Calculated properties

Hg4 Se2 Te5 Zn3 (R3m, No. 160), under biaxial strain of +2.4% in the (11-20) plane by Stillinger-Weber (force field) -> cell volume per atom 30 Å³ per atom
Ba2 La1 O6 V1 (Fm-3m, No. 225) by HSE06 -> cell volume per atom 15 Å³ per atom
Ta2Nb (P4/nmm) by r2SCAN -> cell volume per atom 18 Å³ per atom
In2Ga2NSb3 (P3m1) by r2SCAN -> cell volume per atom 27 Å³ per atom
H4 Na1 Sc1 (Cmcm, No. 63) by PET-MAD-S 1.6+D3(BJ) (machine-learned potential) (remark: doubtful: it relaxed to a cell whose proportions differ from the given one's by over 8%) -> cell volume per atom 11 Å³ per atom
Hf1 Nb1 Se3 Te1 (P3m1, No. 156) by rVV10 -> cell volume per atom 25 Å³ per atom
Au2 Cs1 K2 P2 Rb1 (Pm, No. 6) by PET-OMat-S (machine-learned potential) -> cell volume per atom 32 Å³ per atom
Na3BiS4 (I-43m) by r2SCAN -> cell volume per atom 23 Å³ per atom
alpha-MoO3 (Pnma, No. 62) by r2SCAN -> cell volume per atom 13 Å³ per atom; vs measured: volume = 12.68 Å³/atom (diffraction)
C1 Ga1 V2 (P63/mmc, No. 194), uniaxial strain ε = +2.4% along [11-20] by PET-OMat-S (machine-learned potential) -> cell volume per atom 12 Å³ per atom
CoB (Pnma) by BEEF-vdW -> cell volume per atom 8 Å³ per atom; vs measured: volume = 7.86 Å³/atom (diffraction)
Bi1 Ca1 (P63/mmc, No. 194), under biaxial strain of -1.6% in the (0001) plane by PET-OMat-S (machine-learned potential) -> cell volume per atom 34 Å³ per atom